rev-vdW-DF2 gives Ca2PtAuN (P4/mmm) a density of electronic states g(E) within roughly 0.4 eV on either side of the Fermi level of 0.440 states/eV per atom.
HSEsol predicts that a (100)-oriented film of AlCaGaZn$_2$ (approximately 10 Å in thickness, {100}-oriented in the parent tetragonal frame, tin in place of the outermost aluminum) has a density of electronic states g(E) within roughly 0.2 eV on either side of the Fermi level of 0.332 states/eV per atom.
hybrid DFT (HSE06) predicts that a (001)-oriented film of Cu$_2$NiTi (approximately 10 Å in thickness, {001}-oriented in the parent tetragonal frame, silver in place of the outermost copper) has a theoretical band-gap energy of 0.0 eV.
PET-OMAD-S (machine-learned potential) gives the Ag$_2$CuInSe$_4$ (100) surface (No. 121) (14.2 Å thick layer) a surface energy σ of 0.4 J/m2.
DFT (PBEsol) gives a Li$_{i}^{0}$ center in BaF$_6$KV (No. 156) (27-atom host supercell, chemical potentials taken from the elemental phases) a formation enthalpy of -1.2 eV.
DFT (r2SCAN) gives Al$_3$Cu$_4$GaY$_2$ (No. 38) (remark: doubtful: the cell and its end members may not have kept one structure) a mixing energy relative to YCu$_2$Ga$_2$ and YCu$_2$Al$_2$ in the I4/mmm structure of -7.847 meV atom⁻¹.
PET-OMat-S (machine-learned potential) gives PSb$_3$Sc$_5$Se (No. 8) an E$_f$ of -1.2 eV/atom.
DFT (r2SCAN) gives a Zr$_{Sc}$ center in CrMgS$_4$Sc (No. 74) (on 1 of 4 sublattice sites) an a-axis length of 7.392 Å, a b-axis lattice constant of 7.429 Å, a cell length c of 10.39 Å, an average distance from the dopant site to its 6 nearest neighbors of 2.566 Å and a per-atom volume change ΔV/V$_0$ of 0.739 %.
HISS predicts that a (100)-oriented film of Ta$_4$W (approx. thickness: 7 Å, orientation: {210} (parent cubic basis), substitution: V for outermost Ta) has a theoretical band-gap energy of 0.0 eV.
optB86b-vdW predicts that a Sn$_{i}^{0}$ center in InMg$_9$Sn$_2$ (No. 123) (24-atom simulation cell) (remark: doubtful) has a density of electronic states g(E) within roughly 0.4 eV on either side of the Fermi level of 0.374 states/eV per atom.
rev-vdW-DF2 predicts that a Pb$_{Sb}$ center in RuSb$_3$Zr$_5$ (No. 193) (on 1 of 12 sublattice sites) (remark: doubtful: it includes the strain energy of another functional's geometry) has a substitutional energy of 0.7 eV.
hybrid DFT (HSE06) predicts that a Sn$_{C}$ center in CN$_4$Si$_2$ (No. 41) (on 1 of 4 sublattice sites) has a substitutional energy of 4.3 eV.
TM predicts that uranium(V,VI) oxide (No. 162) (remark: doubtful) has a density of electronic states g(E) within roughly 0.4 eV on either side of the Fermi level of 0.814 states/eV per atom and a spin polarisation near the Fermi level of 68.64 %.
DFT (PBEsol) gives the Pd$_8$Pt (001) surface (No. 139) (5.8 Å thick layer) a surface energy σ of 2.0 J/m2.
DFT (r2SCAN) gives the Ir$_4$Ru (10-11) surface (No. 166) (7.0 Å thick layer) a density of electronic states g(E) within roughly 0.2 eV on either side of the Fermi level of 1.075 states/eV per atom.
hybrid DFT (HSE06) gives a Ga$_{In}^{0}$ center in GaIn$_3$Mg$_2$O$_8$ (No. 166) (56-atom host supercell, chemical potentials taken from the elemental phases) (remark: doubtful: it includes the strain energy of another functional's geometry) a formation enthalpy of -0.9 eV.
HISS predicts that a Mn$_{Sc}$ center (next to 3 In, 3 Sb and 2 Sc) in In$_3$Sb$_3$Sc$_{10}$ (No. 189) (on 1 of 20 sublattice sites) has a density of electronic states g(E) within roughly 0.4 eV on either side of the Fermi level of 0.405 states/eV per atom, a spin polarisation near the Fermi level of -7.63 %, a total spin moment per cell of 1.399 μ_B and a maximum spin magnetic moment on a single atom of 4.546 μ_B.
optB86b-vdW gives the aluminium (110) surface (No. 139) (4.0 Å thick layer) (remark: doubtful) a density of electronic states g(E) within roughly 0.2 eV on either side of the Fermi level of 0.549 states/eV per atom.
DFT (r2SCAN) predicts that an As$_{Se}$ center (site 5 of 8) in AlGa$_3$Se$_4$ (No. 156) (on 1 of 24 sublattice sites) (remark: doubtful) has a total spin moment per cell of 0.125 μ_B and a maximum spin magnetic moment on a single atom of 0.035 μ_B.
HSE06+D3 gives Hf$_2$SSe$_3$ (No. 10) a theoretical band-gap energy of 1.2 eV. When Hf2SSe3 (alloy, P-3m1) is measured, the band gap is 1.35 eV (300 K, optical absorption edge).
mTASK gives BaSSe$_2$ (No. 113) a directional harmonic mean hole mass ⟨1/m$_h$*⟩⁻¹ of 1.703 m_e.
hybrid DFT (HSE06) predicts that the tantalum diboride (100) surface (No. 141) (6.4 Å thick layer) has a theoretical band-gap energy of 0.0 eV. Experimentally, bulk TaB2 (P6/mmm) has a band gap of 0 eV (metallic, no gap).
DD-r2SCANH gives a Hf$_{Ti}$ center (site 2 of 2) in La$_4$O$_{12}$Ti$_3$ (No. 148) (on 1 of 6 sublattice sites) a theoretical widest gap in the density of states around E$_F$ of 5.027 eV and a theoretical gap between the highest occupied and lowest unoccupied levels of 5.027 eV. In experiments on undoped La4O12Ti3 (R-3), the band gap is 3.95 eV (powder, diffuse reflectance onset).
DFT (PBEsol) gives Zr substituting for Ti in HfTiGe4 (C2/m) (1 in 6) a substitutional energy of -0.3 eV.